Simulation summary

We ran PBE0 on Pb3ZrF10 (No. 63) and found that its V/N is 14.7 Å^3/atom. When it is measured, the volume is 14.49 Å³/atom (diffraction).
We ran r2SCAN+rVV10 on Li3Mn4AgBi4 (No. 115) and found that its net magnetic moment μ is 0.00 μB per atom.
When Mg3MnNi2 (No. 227) is calculated with r2SCAN (remark: the magnetic order is undecided), the max. atomic moment is 3.39 μ_B, the spontaneous magnetization is 0.48 T, the absolute value of the spin polarization at E_F is 15 % and the energetic preference for ferromagnetism over the lowest-lying alternative ordering is 2 meV per magnetic atom.
We ran r2SCAN on Sr2LaOsO6 (No. 7) and found that its net magnetic moment μ is 0.00 μB per atom.
When BaMg2Ga2N4 (No. 83) is calculated with HSE06, the theoretical band-gap energy is 2.86 eV.
When TiTa4C5 (No. 139) is calculated with r2SCAN, the net magnetic moment μ is 0.00 μB per atom.
When ScCrF5 (C2/c) is calculated with r2SCAN+U, the ΔH_f is -3.58 eV/atom.
When PbBeF4 (P21) is calculated with HSE06 with spin-orbit coupling, the difference between the direct and fundamental band gaps (HSE06+SOC) is 0.09 eV and the decrease in the HSE06 bandgap on including SOC is 0.58 eV.
When NaLaO2 (sodium lanthanum oxide) (No. 141) is calculated with r2SCAN+rVV10, the V/N is 16.2 Å^3/atom.
When RbSnBr3 (R3c) is calculated with HSE06, the theoretical E_g^dir is 2.73 eV.
We ran PBE on SrPtTe (F-43m) and found that its crystal density is 8.23 g/cm3, its energy relative to competing phases is 302 meV per atom, its cohesive energy is 4.08 eV/atom and its D(E_F) is 0.04 per eV per atom.
We ran PBE on PbIrO3 (Fd-3m) and found that its net magnetic moment μ is 0.00 μB per atom.